Calculated properties

BaSrZr2O6 (Amm2), +3% biaxial strain in the (001) plane / PBEsol / length of lattice vector a 8.567 angstrom / b-axis lattice constant 6.060 angstrom / lattice constant c 5.769 angstrom / calculated density 5.582 g/cc / mean NN distance 2.239 angstrom / minimum first-shell distance around Zr 2.080 angstrom
ReCo3Sr4O12 (#123) / PBE+U / length of lattice vector a 5.560 angstrom / lattice constant c 7.955 angstrom
Re7Mo3 (#156) / PBEsol / length of lattice vector a 2.752 angstrom / lattice constant c 22.68 angstrom / calculated density 17.77 g/cc / mean NN distance 2.716 angstrom / minimum first-shell distance around Mo 2.752 angstrom / maximum first-shell Mo–neighbour separation r_max 2.896 angstrom
MoReTe4 (P-6m2) / PBE+D3(BJ) / length of lattice vector a 3.538 angstrom / lattice constant c 13.41 angstrom / calculated density 9.057 g/cc / mean NN distance 2.706 angstrom
Nb4Hf3C3N4 (#8), +1% [010] uniaxial strain / r2SCAN / length of lattice vector a 10.54 angstrom / b-axis lattice constant 3.224 angstrom / lattice constant c 9.483 angstrom / calculated density 10.35 g/cc / mean NN distance 2.210 angstrom / minimum first-shell distance around N 2.174 angstrom
ScCu2GaO4 (P312), -1.5% biaxial strain in the (0001) plane / PBEsol / length of lattice vector a 5.277 angstrom / lattice constant c 11.48 angstrom / calculated density 5.504 g/cc / mean NN distance 1.884 angstrom / minimum first-shell distance around O 1.829 angstrom / maximum first-shell O–neighbour separation r_max 2.107 angstrom
MgZrInC (P-6m2) / r2SCAN / length of lattice vector a 3.378 angstrom / lattice constant c 14.89 angstrom / calculated density 5.469 g/cc / mean NN distance 2.495 angstrom
AgNa4Cl5 (#71), -1.5% [010] uniaxial strain / PBE / length of lattice vector a 4.037 angstrom / b-axis lattice constant 5.579 angstrom / lattice constant c 20.06 angstrom / calculated density 2.773 g/cc / mean NN distance 2.789 angstrom / minimum first-shell distance around Na 2.789 angstrom
AlGa2Sb3 (#44) / PBE / length of lattice vector a 4.405 angstrom / b-axis lattice constant 13.20 angstrom / lattice constant c 6.210 angstrom / calculated density 4.892 g/cc / mean NN distance 2.691 angstrom / minimum first-shell distance around Ga 2.689 angstrom
LaAu3SiAl (#10), -1.5% [100] uniaxial strain / PBE / length of lattice vector a 5.322 angstrom / b-axis lattice constant 4.486 angstrom / lattice constant c 5.631 angstrom / calculated density 10.89 g/cc / mean NN distance 2.784 angstrom / minimum first-shell distance around La 3.197 angstrom
TiCu4S4 (#121), (001) biaxial strain, ε = -4.5% / PBEsol / length of lattice vector a 5.116 angstrom / lattice constant c 11.00 angstrom / calculated density 4.962 g/cc / mean NN distance 2.271 angstrom / minimum first-shell distance around Ti 2.283 angstrom / maximum first-shell Ti–neighbour separation r_max 2.283 angstrom
NbCr3Ni2C (Fd-3m) / PBE / length of lattice vector a 10.93 angstrom
ZrHf2NbN4 (Cmmm), -2.4% uniaxial strain along [010] / PBEsol / length of lattice vector a 6.360 angstrom / b-axis lattice constant 8.751 angstrom / lattice constant c 3.177 angstrom / calculated density 11.21 g/cc / mean NN distance 2.186 angstrom / minimum first-shell distance around Hf 2.188 angstrom
TlKTeCl6 (#131), at 3 gigapascals / LDA / length of lattice vector a 6.707 angstrom / lattice constant c 9.481 angstrom / calculated density 4.546 g/cc / mean NN distance 2.682 angstrom / minimum first-shell distance around K 3.349 angstrom / maximum first-shell K–neighbour separation r_max 3.355 angstrom
CuScRbN2 (#115) / PBE / length of lattice vector a 3.867 angstrom / lattice constant c 6.414 angstrom / calculated density 3.843 g/cc / mean NN distance 2.296 angstrom
Ti2ZrBa3O9 (#65) / PBE / length of lattice vector a 5.774 angstrom / b-axis lattice constant 17.32 angstrom / lattice constant c 4.113 angstrom / calculated density 6.000 g/cc / mean NN distance 2.171 angstrom
rock salt NbC (#225) / PBEsol / length of lattice vector a 4.451 angstrom / calculated density 7.901 g/cc / mean NN distance 2.226 angstrom; vs observed: a = 4.469 Å (face-centred cubic), density 7.82 g/cm³ (face-centred cubic)
WSeTe (P-6m2), +1.5% biaxial strain in the (0001) plane / PBE+D3(BJ) / length of lattice vector a 3.435 angstrom / lattice constant c 13.20 angstrom / calculated density 9.611 g/cc / mean NN distance 2.640 angstrom / minimum first-shell distance around Se 2.567 angstrom / maximum first-shell Se–neighbour separation r_max 2.567 angstrom
HgSnSe2 (#123), at 1.5 gigapascals / r2SCAN / length of lattice vector a 4.118 angstrom / lattice constant c 5.822 angstrom / calculated density 8.028 g/cc / mean NN distance 2.911 angstrom / mean bond length between the Sn site and its 6 nearest neighbours 2.911 angstrom
Cr4SiSb2 (#140) / PBE / length of lattice vector a 9.692 angstrom / lattice constant c 4.666 angstrom
ε-Ti2N (#136) / PBE / length of lattice vector a 4.953 angstrom / lattice constant c 3.033 angstrom / calculated density 4.898 g/cc / mean NN distance 2.079 angstrom / minimum first-shell distance around Ti 2.079 angstrom / maximum first-shell Ti–neighbour separation r_max 2.080 angstrom; vs observed: a = 4.943, c = 3.036 Å (anti-rutile type, 298 K), density 4.913 g/cm³ (X-ray density)
α-GeS, (100) biaxial strain, ε = +3% / rev-vdW-DF2 / length of lattice vector a 10.42 angstrom / b-axis lattice constant 3.782 angstrom / lattice constant c 4.436 angstrom / calculated density 3.977 g/cc / mean NN distance 2.446 angstrom / minimum first-shell distance around S 2.446 angstrom; vs observed: GeS (Pnma): a = 10.44, b = 3.65, c = 4.3 Å (diffraction, on the paper's own axes); unstrained GeS (orthorhombic, Pnma): density 4.24 g/cm³
GaIn2Se2S (#8) / PBE+D3(BJ) / length of lattice vector a 19.76 angstrom / b-axis lattice constant 3.884 angstrom / lattice constant c 9.319 angstrom / calculated density 5.076 g/cc / mean NN distance 2.526 angstrom / angle β between the conventional lattice vectors a and c 116.4 °
ordered Mg0.5Zn0.5O (#156), -3% [11-20] uniaxial strain / PBEsol / length of lattice vector a 3.272 angstrom / lattice constant c 5.179 angstrom / calculated density 4.300 g/cc / mean NN distance 1.966 angstrom / minimum first-shell distance around Zn 1.976 angstrom / maximum first-shell Zn–neighbour separation r_max 1.978 angstrom